| compound | symmetry | case | theory | result | experiment |
|---|---|---|---|---|---|
| Ga3AlN4 | Pm | at 20 GPa | GGA-PBEsol | lattice constant a 4.994 Å; unit-cell parameter b 3.075 Å; c-axis length 5.321 Å; D_calc 5.938 g/cc; mean nearest-neighbour (NN) spacing 1.864 Å; shortest Al nearest-neighbour distance 1.841 Å | - |
| hafnium titanate (HfTiO4) | No. 4 | uniaxial [100] strain of -1% | GGA-PBE | lattice constant a 4.956 Å; unit-cell parameter b 5.078 Å; c-axis length 5.191 Å; D_calc 7.478 g/cc; mean nearest-neighbour (NN) spacing 1.994 Å; shortest Ti nearest-neighbour distance 1.873 Å | unstrained HfTiO4 (Pbcn): density 7.21 g/cm³ |
| PdPt5Ge3 | No. 38 | under 12 GPa pressure | GGA-PBEsol | lattice constant a 3.414 Å; unit-cell parameter b 11.46 Å; c-axis length 6.625 Å; D_calc 16.65 g/cc; mean nearest-neighbour (NN) spacing 2.472 Å; shortest Ge nearest-neighbour distance 2.416 Å | - |
| Sr2Cr4O9F2 | No. 12 | - | PBE+U | lattice constant a 14.32 Å; unit-cell parameter b 3.888 Å; c-axis length 9.970 Å; β (conventional cell) 133.2 degrees | - |
| Ge2Sb2Te5 | Cm | - | r²SCAN | lattice constant a 13.60 Å; unit-cell parameter b 6.084 Å; c-axis length 9.591 Å; D_calc 5.954 g/cc; mean nearest-neighbour (NN) spacing 2.817 Å; β (conventional cell) 133.8 degrees | Ge2Sb2Te5 (trigonal, P-3m1): density 6.35 g/cm³ (single crystal, X-ray density) |
| Au5Sn | No. 155 | - | GGA-PBE | lattice constant a 5.177 Å; c-axis length 14.66 Å; D_calc 16.16 g/cc; mean nearest-neighbour (NN) spacing 2.947 Å; shortest Sn nearest-neighbour distance 2.989 Å; maximum first-shell bond length around tin 3.001 Å | a = 5.092, c = 14.333 Å (diffraction), density 16300 kg/m³ (ζ') |
| Cd3CTe | Pmmm | - | GGA-PBE | lattice constant a 3.837 Å; c-axis length 7.081 Å; D_calc 6.682 g/cc; mean nearest-neighbour (NN) spacing 2.451 Å | - |
| HfSSe | - | free-standing 2D crystal | LDA | lattice constant a 3.621 Å; mean nearest-neighbour (NN) spacing 2.551 Å; vertical height h between the lowest and highest atoms 2.995 Å; shortest Hf nearest-neighbour distance 2.506 Å; maximum first-shell bond length around hafnium 2.641 Å | - |
| chromium mononitride (CrN) | No. 139 | under 10 GPa pressure | GGA-PBEsol | lattice constant a 2.857 Å; c-axis length 4.023 Å; D_calc 6.674 g/cc; mean nearest-neighbour (NN) spacing 2.012 Å | CrN (NaCl type, Fm-3m) at ambient pressure: density 6.1 g/cm³ (X-ray density, X-ray powder diffraction) |
| CuAgCr2Ti2S8 | No. 44 | uniaxial [100] strain of +2% | r²SCAN | lattice constant a 7.230 Å; unit-cell parameter b 7.178 Å; c-axis length 9.974 Å; D_calc 4.027 g/cc; mean nearest-neighbour (NN) spacing 2.362 Å; shortest Ag nearest-neighbour distance 2.417 Å | - |
| 3R-gallium(II) selenide | - | (0001) plane strained biaxially by +2% | PBE+D3(BJ) | lattice constant a 3.856 Å; c-axis length 23.47 Å; D_calc 4.903 g/cc; mean nearest-neighbour (NN) spacing 2.479 Å; shortest Ga nearest-neighbour distance 2.454 Å; maximum first-shell bond length around gallium 2.504 Å | unstrained GaSe (3-layer polytype, R3m): a = 3.755, c = 23.92 Å; unstrained GaSe (hexagonal, layered): density 5.03 g/cm³ |
| Ni4GeSi3 | No. 6 | (001) plane strained biaxially by -1.2% | GGA-PBEsol | lattice constant a 5.121 Å; unit-cell parameter b 3.325 Å; c-axis length 5.664 Å; D_calc 6.742 g/cc; mean nearest-neighbour (NN) spacing 2.273 Å; shortest Ni nearest-neighbour distance 2.254 Å | - |
| HfZrCu2Si4 | P4mm | - | GGA-PBE | lattice constant a 3.700 Å; c-axis length 9.036 Å; D_calc 6.835 g/cc; mean nearest-neighbour (NN) spacing 2.552 Å; shortest Hf nearest-neighbour distance 2.741 Å; maximum first-shell bond length around hafnium 3.013 Å | - |
| HfZrSi2O8 | No. 119 | uniaxial [001] strain of +2% | GGA-PBE | lattice constant a 6.619 Å; c-axis length 6.137 Å; D_calc 5.606 g/cc; mean nearest-neighbour (NN) spacing 1.726 Å; shortest Hf nearest-neighbour distance 2.129 Å; maximum first-shell bond length around hafnium 2.310 Å | - |
| Sn5O6 | No. 14 | - | rev-vdW-DF2 | lattice constant a 13.73 Å; unit-cell parameter b 4.914 Å; c-axis length 5.845 Å; D_calc 5.810 g/cc; mean nearest-neighbour (NN) spacing 2.093 Å; β (conventional cell) 91.90 degrees | - |
| Co3Ni | No. 10 | - | GGA-PBEsol | lattice constant a 4.261 Å; unit-cell parameter b 2.449 Å; c-axis length 7.929 Å; D_calc 9.452 g/cc; mean nearest-neighbour (NN) spacing 2.422 Å; β (conventional cell) 90.07 degrees | - |
| HfZrTi2Si8 | No. 38 | (001) plane strained biaxially by +1% | r²SCAN | lattice constant a 7.290 Å; unit-cell parameter b 3.634 Å; c-axis length 14.06 Å; D_calc 5.261 g/cc; mean nearest-neighbour (NN) spacing 2.544 Å; shortest Ti nearest-neighbour distance 2.630 Å | - |
| Ni | Fm-3m | -1.5% biaxial strain in the (111) plane | GGA-PBEsol | lattice constant a 3.437 Å; D_calc 9.604 g/cc; mean nearest-neighbour (NN) spacing 2.411 Å; shortest Ni nearest-neighbour distance 2.411 Å; maximum first-shell bond length around nickel 2.450 Å; strain perpendicular to the (111) plane 0.893 % | unstrained Ni (Fm-3m): a = 3.524 Å (powder, standard reference value, from (222) reflection, X-ray diffraction); unstrained Ni (cubic, Fm-3m): density 8.9 g/cm³ (293 K) |
| MgZnNF | No. 187 | (0001) plane strained biaxially by -3% | GGA-PBEsol | lattice constant a 3.405 Å; c-axis length 4.533 Å; D_calc 4.476 g/cc; mean nearest-neighbour (NN) spacing 1.966 Å; shortest Zn nearest-neighbour distance 1.966 Å; maximum first-shell bond length around zinc 2.267 Å | - |
| MgPd3 | No. 65 | - | GGA-PBE | lattice constant a 5.740 Å; unit-cell parameter b 7.379 Å; c-axis length 2.948 Å; D_calc 9.139 g/cc; mean nearest-neighbour (NN) spacing 2.763 Å; shortest Mg nearest-neighbour distance 2.763 Å | - |
| KLaZr2O6 | No. 51 | - | GGA-PBE | lattice constant a 5.840 Å; unit-cell parameter b 8.337 Å; c-axis length 5.839 Å; D_calc 5.332 g/cc; mean nearest-neighbour (NN) spacing 2.190 Å; shortest O nearest-neighbour distance 2.066 Å | - |
| aluminium niobate (AlNbO4) | No. 65 | (001) plane strained biaxially by +2% | GGA-PBE | lattice constant a 6.561 Å; unit-cell parameter b 6.717 Å; c-axis length 2.967 Å; D_calc 4.670 g/cc; mean nearest-neighbour (NN) spacing 1.970 Å; shortest Nb nearest-neighbour distance 1.993 Å | - |
| KCoPbO4 | No. 62 | - | PBE+U | lattice constant a 7.962 Å; unit-cell parameter b 6.504 Å; c-axis length 9.560 Å | - |
| rock-salt cadmium(II) oxide | - | under 8 GPa pressure | r²SCAN | lattice constant a 4.650 Å; D_calc 8.485 g/cc; mean nearest-neighbour (NN) spacing 2.325 Å; shortest Cd nearest-neighbour distance 2.325 Å; maximum first-shell bond length around cadmium 2.325 Å; volume strain εV -4.675 % | CdO (rock salt, Fm-3m) at ambient pressure: a = 4.72 Å (X-ray diffraction); CdO (rock-salt, Fm-3m) at ambient pressure: density 8.15 g/cm³ |